Experimentally, AuZn (Pm-3m) has a volume of 16.23 Å³/atom (diffraction). When B2 AuZn is calculated with GGA-PBE, the cell volume per atom is 16.2 Å³ per atom.
We ran GGA-PBEsol on rutile vanadium dioxide(001) (No. 136) (4.2 Å film) and found that its surface energy γ is 1.65 J/m2.
When an As(Se) center (next to 4 Zn) in monoclinic MgZn4Se3Te2 (No. 8) (11.1% As) is calculated with r²SCAN, the unit-cell edge length a is 13.88 Å, the b is 4.143 Å, the unit-cell parameter c is 10.24 Å, the mean distance between the dopant and its 4 nearest neighbours is 2.401 Å and the ΔV/V (per-atom volumes) is -0.222 %.
We ran r2SCAN+D3(BJ) on B2 CuZn(110) (10.5 Å film) (remark: doubtful: it includes the strain energy of another functional's geometry) and found that its surface energy γ is 1.73 J/m2.
When a sheet of TiSSe (P63mc) (2 layers) is calculated with optB88-vdW, the near-Fermi-level density of states (DOS, window half-width ≈ 0.2 eV) is 0.195 states/eV per atom.
We ran GGA-PBEsol on a neutral Vac(Te) center (next to 2 Nd and 4 Te) in a sheet of NdLaTe6 (32-atom cell, from the pure elements) (remark: doubtful) and found that its energy of formation is 0.67 eV.
When a Cl(O) center (site 2 of 3) in trigonal ScInAl2O6 (No. 164) (1 in 24) is calculated with r²SCAN, the unit-cell edge length a is 3.256 Å, the unit-cell parameter c is 12.07 Å, the mean separation between the doped site and its nearest neighbour (NN) is 2.234 Å and the ΔV/V (per-atom volumes) is 4.186 %.
When a neutral Vac(C) center (site 1 of 2) in hexagonal tantalum monocarbide (No. 186) (32-atom cell) is calculated with r²SCAN, the near-Fermi-level density of states (DOS, window half-width ≈ 0.4 eV) is 0.383 states/eV per atom.
We ran GGA-PBEsol on a neutral Ni(Sb) center (4-fold site) in rhombohedral SrTiNi2Sb2 (No. 160) (24-atom cell) and found that its near-Fermi-level density of states (DOS, window half-width ≈ 0.4 eV) is 0.429 states/eV per atom.
We ran HSE on tetragonal InAl2Sb3(100) (No. 119) (4.4 Å film) and found that its ionization potential (IP) is 5.39 eV.
We ran rVV10+U on Mn substituting for Si in Ge4Si (I-4m2) (1 in 6) (remark: doubtful: the moment doesn't fit the electron count, so bands are partly filled on this k-mesh) and found that its cell spin magnetic moment is 3.341 Bohr magnetons and its maximum local spin moment is 4.131 Bohr magnetons.
We ran GGA-PBE on Al2NP (R3m) and found that its unit-cell edge length a is 3.486 Å and its unit-cell parameter c is 17.50 Å.
When orthorhombic PdPt2Au2Ag (No. 38) is calculated with EAM (force field), the K_0 is 182 GPa.
When a neutral Vac(Zn) center in orthorhombic Na2ZnS2 (No. 72) (30-atom cell) is calculated with PBEsol+D3 (remark: doubtful: the moment doesn't fit the electron count, so bands are partly filled on this k-mesh), the cell spin magnetic moment is 1.527 Bohr magnetons and the maximum local spin moment is 0.148 Bohr magnetons.
We ran PBE+D4 on anti-Ruddlesden-Popper Sr4Sb2O(100) (9.9 Å film) and found that its computed direct band gap is 0.434 eV.
We ran PW91 on Sn substituting for Si in B20 CoSi (P213) (1 in 16) and found that its computed energy gap between occupied and unoccupied states is 0.000 eV.
We ran PET-OMat-S (machine-learned potential) on a Cu(Ag) center in monoclinic AgAl6 (No. 12) (1 in 4) and found that its ΔE_sub is -0.15 eV.
When a neutral Sb-on-Fe antisite in SbFeO3 (R3m) (30-atom cell) is calculated with GGA-PBE, the max. displacement of host atoms is 0.717 Å.
When the (010) surface of Ga3AlAs2P2 (Cm) (3.9 Å film) is calculated with HSE06@PBE, the ionization potential (IP) is 5.95 eV.
When tetragonal Ta2Se8I (No. 97) is calculated with GGA-PBEsol, the cell volume per atom is 25.8 Å³ per atom.
We ran GGA-PBE on rhombohedral CuBiO3 (No. 167) and found that its unit-cell edge length a is 5.580 Å, its unit-cell parameter c is 15.22 Å, its mass density is 7.780 g/cc, its mean nearest-neighbour distance is 1.964 Å and its mean bond length at the Cu site for 3-fold coordination is 1.896 Å.
We ran GGA-PBE on triclinic In4S4TeSe (No. 1) and found that its mean bond length at the Te site for 4-fold coordination is 2.920 Å.
We ran GGA-PBE on a nanosheet of orthorhombic CrNbSe4 (No. 31) (1 layer) and found that its near-Fermi-level density of states (DOS, window half-width ≈ 0.2 eV) is 0.349 states/eV per atom, its DOS spin polarization near E_F is 8.75 % and its maximum local spin moment is 2.869 Bohr magnetons.
We ran GGA-PBE on a S(N) center (next to 1 Si) in rhombohedral zinc silicon nitride (No. 160) (1 in 14) (remark: doubtful) and found that its ΔE_sub is 2.02 eV.
When a neutral O(i) center in orthorhombic calcium diantimonide (No. 63) (30-atom cell, Ca-rich) is calculated with SevenNet-l3i5 (machine-learned potential), the energy of formation is -2.95 eV.
When monoclinic ordered Sc0.8In0.2N(100) (No. 12) (13.8 Å film) is calculated with revPBE, the WF is 2.81 eV.
When PtSi (Pnma) is measured, the work function is 5.4 eV (approximate mid-value of reported values). We ran GGA-PBE on MnP-type platinum silicide(001) (9.0 Å film) and found that its WF is 4.80 eV.
We ran BLYP on orthorhombic niobium(V) oxide(010) (No. 59) (6.4 Å film) (remark: doubtful: it includes the strain energy of another functional's geometry) and found that its surface energy γ is 0.32 J/m2.
We ran optB88-vdW on a nanosheet of monoclinic SnSSe (No. 10) (5 layers) and found that its CBM depth below vacuum is 5.60 eV.
When a neutral Vac(In) center (next to 3 In and 3 Te) in rhombohedral tetraindium tritelluride (No. 166) (28-atom cell, In-rich) is calculated with r2SCAN+D4 (remark: doubtful: it includes the strain energy of another functional's geometry), the energy of formation is 0.60 eV.
We ran LDA on an In(Ir) center in tetragonal RuIrSi2 (No. 123) (1 in 8) (remark: doubtful: the cell's symmetry or starting geometry may have kept it from a lower structure) and found that its near-Fermi-level density of states (DOS, window half-width ≈ 0.4 eV) is 0.645 states/eV per atom.
When a Tl(Cd) center in rhombohedral CdSnS3 (No. 148) (1 in 6) is calculated with B3LYP, the computed largest energy gap near the Fermi level is 0.410 eV and the computed energy gap between occupied and unoccupied states is 0.000 eV.